Calculated properties

γ2′-CdAu | BEEF-vdW (remark: doubtful: it relaxed to a cell whose proportions differ from the given one's by over 8%) | density of states within about 0.4 eV of the Fermi level: 0.280 states/eV per atom | highest zone-centre vibration of the computed cell: 134.5 cm⁻¹
intermetallic NbAgCo3Ni (R3m), +1.5% equibiaxial strain in (0001), other strain components zero | r2SCAN meta-GGA | mean distance to the nearest neighbour: 2.514 Å | shortest distance from Ni to its first shell of neighbours: 2.419 Å | longest distance from Ni to its first shell of neighbours: 2.436 Å
AuSn2In (P4/mmm) | r2SCAN meta-GGA | volume: 24.0 Å³ per atom
LaSeO3Cl (P21/m) | HISS | elastic Debye temperature: 231.7 K
palladium silicide PdSi2 (I4/mcm), keeping the CoSi2 lattice | SevenNet-0 (machine-learned potential) | lowest optical phonon at the zone centre (negative if imaginary): 70.56 cm⁻¹
Ga2AlInAs3Sb (Cm), +2% biaxial strain in the (100) plane, other dimensions held | HSE06 hybrid DFT | calculated smallest direct gap: 0.666 eV
Al2Cu2Pd2TiTa (P-4m2) | SCAN | volume: 14.3 Å³ per atom
barium indium oxide Ba3InO (Pm-3m) | SevenNet-0 (machine-learned potential) | volume: 34.1 Å³ per atom
lanthanum ruthenium iridium phosphide LaRuIrP2 (I-4m2) | PET-OMAD-S (machine-learned potential) | lowest optical phonon at the zone centre (negative if imaginary): 77.26 cm⁻¹
GePb2Si2C4Sn (P1) | r2SCAN meta-GGA | mean electron effective mass: 0.10 electron masses
Zn3Fe3Ru2OsTa3 (Imm2) | BLYP | density of states within about 0.4 eV of the Fermi level: 0.865 states/eV per atom | spin polarisation near the Fermi level: -45.86 % | largest spin moment on one atom: 0.806 μB
scandium titanium gallium carbide Sc2TiGaC (P4/mmm) | r2SCAN meta-GGA | density of states within about 0.2 eV of the Fermi level: 0.450 states/eV per atom
Li2CdGeSe2Te2 (Fmm2), +2% biaxial strain in the (010) plane | TASK | calculated smallest direct gap: 1.452 eV
HgAcO6I (P312), (10-10) biaxial strain, ε = +2% | r2SCAN+rVV10 | calculated smallest direct gap: 2.034 eV
YCsSeTe (R3m) | MS-B86bl | hole mass (harmonic mean over directions): 0.450 m_e
AuIn2Cu2Sb (R-3m) | optB88-vdW (remark: doubtful: it includes the strain energy of another functional's geometry) | formation energy: 0.02 eV per atom
chromium bismuth oxide CrBiO4 (C2/c) | mBEEF | density of states within about 0.4 eV of the Fermi level: 0.280 states/eV per atom | spin polarisation near the Fermi level: 99.99 % | largest spin moment on one atom: 1.056 μB
ordered Ni5Si0.5Ge0.5 (P-1) | SevenNet-l3i5 (machine-learned potential) | formation energy: -0.23 eV per atom
Hf2CN (Pmma), on the lattice of Nb2CN | r2SCAN meta-GGA | mean distance to the nearest neighbour: 2.220 Å | mean distance from the Hf site to its 6 nearest neighbours: 2.222 Å
manganese bismuth sulfide Mn2BiS (R-3m) | r2SCAN meta-GGA (remark: without LO-TO splitting) | highest zone-center phonon frequency: 215 cm⁻¹
potassium yttrium telluride KYTe2 (R-3m) | r2SCAN meta-GGA | static dielectric constant: 11.6
calcium gallium nitride Ca3GaN (Pm-3m) | GGA-PBEsol | volume: 22.3 Å³ per atom
scandium selenide Sc2Se3 (C2/m) | GGA-PBEsol | formation energy: -1.73 eV per atom
gallium bismuth oxide GaBiO4 (Cmmm) | HISS | mean electron effective mass: 0.21 electron masses
MnP-type IrSi (Pnma) | DFT-LDA (remark: doubtful: the average over energy may be far from the value at the Fermi level itself, and can even change the other way) | density of states within about 0.2 eV of the Fermi level: 0.435 states/eV per atom
intermetallic AuZn5 (P-62m) | PET-OMat-S (machine-learned potential) | formation energy: -0.11 eV per atom
Hg2Zn2SSe3 (P3m1) | MACE-MPA-0 (machine-learned potential) | bulk modulus: 49 GPa
BaMg2SbBi (P3m1) | GGA-PBEsol | volume: 32.5 Å³ per atom
CuSnF6 (P-1), -4.5% uniaxial strain along [010] | r2SCAN meta-GGA | net magnetic moment: 0.12 μB per atom
3R-TaSe2 | r2SCAN+rVV10 | volume: 22.3 Å³ per atom [experimental value: TaSe2 (P63/mmc): volume = 21.67 Å³/atom (diffraction)]
MoP (P63/mmc) | GGA-PBEsol | formation energy: -0.70 eV per atom
intermetallic ReIr3 (P63/mmc) | r2SCAN+rVV10 (remark: doubtful) | density of states within about 0.2 eV of the Fermi level: 0.768 states/eV per atom